Calculated properties

compound  symmetry  system  experiment  method  remark  result
GaAs  -  -  refractive index = 3.6 (at 1-2 THz)  r2SCAN+D3  of the electrons alone, at long wavelengths  refractive index n 3.38; birefringence 0.000
rutile MnF2  -  -  refractive index = 1.476 (rutile, single crystal), size of the birefringence = 0.029 (at 632 nm)  DFT (LDA)  of the electrons alone, at long wavelengths  refractive index n 1.86; birefringence 0.0697
perovskite TbMnO3  -  -  -  DFT-PBEsol  of the electrons alone, at long wavelengths  refractive index n 3.18; birefringence 0.569
bismuthinite (Bi2S3)  -  -  -  hybrid DFT (HSE06)  of the electrons alone, at long wavelengths  refractive index n 3.16; birefringence 0.676
alpha-BiTaO4  -  single point on the r2SCAN geometry  -  r2SCAN with independent particles and HSE06's gap, at long wavelengths  -  refractive index n 2.23; birefringence 0.0316
orthorhombic perovskite NdScO3  -  geometry: r2SCAN-rVV10  NdScO3 (Pnma): refractive index = 2.15 (film, ellipsometry at 400 nm)  DFT (r2SCAN)  of the electrons alone, at long wavelengths  refractive index n 2.13; birefringence 0.0545
InBr  No. 63  -  -  DFT (r2SCAN)  of the electrons alone, at long wavelengths  refractive index n 2.62; birefringence 0.276
zincblende ZnS  -  -  refractive index = 2.37 (at 589 nm)  DFT (r2SCAN)  of the electrons alone, at long wavelengths  refractive index n 2.31
PbO  No. 129  at the r2SCAN+D4 geometry  refractive index = 2.61 (litharge, average index, visible), size of the birefringence = 0.13 (litharge, at 671 nm, ordinary minus extraordinary index, Li light)  DFT (r2SCAN)  of the electrons alone, at long wavelengths  refractive index n 2.42; birefringence 0.0992
chalcopyrite AgGaSe2  -  single point on the r2SCAN geometry  refractive index = 2.57 (chalcopyrite), size of the birefringence = 0.033 (at 10600 nm)  r2SCAN with independent particles and r2SCAN's gap  at long wavelengths  refractive index n 2.83; birefringence 0.0319
rocksalt NaI  -  geometry: r2SCAN-rVV10  refractive index = 1.85 (single crystal)  DFT (r2SCAN)  of the electrons alone, at long wavelengths  refractive index n 1.79; birefringence 0.000
Ca3ZrSi2O9  No. 14  -  refractive index = 1.658 (baghdadite, single crystal, at 589 nm, middle principal value, natural, about 11% Ti on Zr site)  DFT-PBEsol  of the electrons alone, at long wavelengths  refractive index n 1.83; birefringence 0.0285